When PbCd3Se4 (R3m) is calculated with PBEsol, the mean electron effective mass is 0.21 m_e. When KH$_2$PO$_3$S (Cm) is calculated with HSE06@PBE, the theoretical smallest direct gap is 6.052 eV. When ideal beta-cristobalite GeO$_2$ is calculated with WC, the theoretical smallest direct gap is 2.752 eV. Measurements on GeO2 (rutile, P42/mnm) find a band gap of 4.68 eV. When Ge$_2$HfN$_4$ (Cc) is calculated with PBEsol, the volume is 11.7 Å³/atom. When KTaO$_3$ (Pm$\bar{3}$m) ((001) biaxial strain, ε = -1.6%) is calculated with MACE-MPA-0 (machine-learned potential), the volume is 12.8 Å³/atom. Experiment gives unstrained KTaO3 (Pm-3m) a volume of 12.69 Å³/atom (298 K, diffraction). We ran LDA on LaAsO$_4$ (I4$_1$/amd) (at 12 GPa) (remark: without LO-TO splitting) and found that its highest zone-center phonon frequency is 921 cm-1. We ran PBEsol on Sc$_2$YAlO$_6$ (P$\bar{6}$m2) and found that its mean electron effective mass is 0.62 m_e. We ran PBEsol on an ultrathin sheet of ScBCO (constrained to the InBCO lattice) and found that its mean electron effective mass is 1.06 m_e. We ran PBEsol on Y2Sc2InN5 (R3m) (+0.5% biaxial strain in the (0001) plane) and found that its volume is 12.8 Å³/atom. We ran PBE on ordered Ga$_{0.2}$Al$_{0.8}$P$_{0.6}$As$_{0.4}$ (Imm2) ((001) biaxial strain, ε = +2%) and found that its lattice constant a is 4.037 Å, its lattice constant b is 20.17 Å, its lattice constant c is 5.489 Å, its density is 3.124 g/cm³, its mean distance to the nearest neighbour is 2.419 Å and its shortest distance from P to its first shell of neighbours is 2.402 Å. When Cd$_2$HgS$_2$Se (P3m1) is calculated with PBE+D3(BJ), the formation energy is -0.50 eV/atom. When HfZrO4 (P-4m2) (+1.6% uniaxial strain along [110]) is calculated with MACE-MPA-0 (machine-learned potential), the volume is 11.7 Å³/atom. We ran CHGNet 0.3.0 (machine-learned potential) on LaAu2 (P6/mmm) (remark: without LO-TO splitting) and found that its highest zone-center phonon frequency is 82 cm-1. When ordered In$_{0.5}$Al$_{0.25}$Ga$_{0.25}$As (P3m1) (at 1.5 GPa) is calculated with PBEsol, the volume is 24.9 Å³/atom. We ran optB88-vdW on pyrochlore Bi$_2$Sn$_2$O$_7$ (Fd$\bar{3}$m) (at 1.5 GPa) and found that its theoretical band gap is 2.86 eV. In the lab, Bi2Sn2O7 (phase not stated) at ambient pressure shows an optical gap of 2.75 eV (Tauc plot, hydrothermal powder, UV-vis diffuse reflectance). We ran PBE on Cd3MnTe4 (Pmm2) and found that its hole mass (harmonic mean over directions) is 0.258 m_e and its largest spin moment on one atom is 4.597 μB.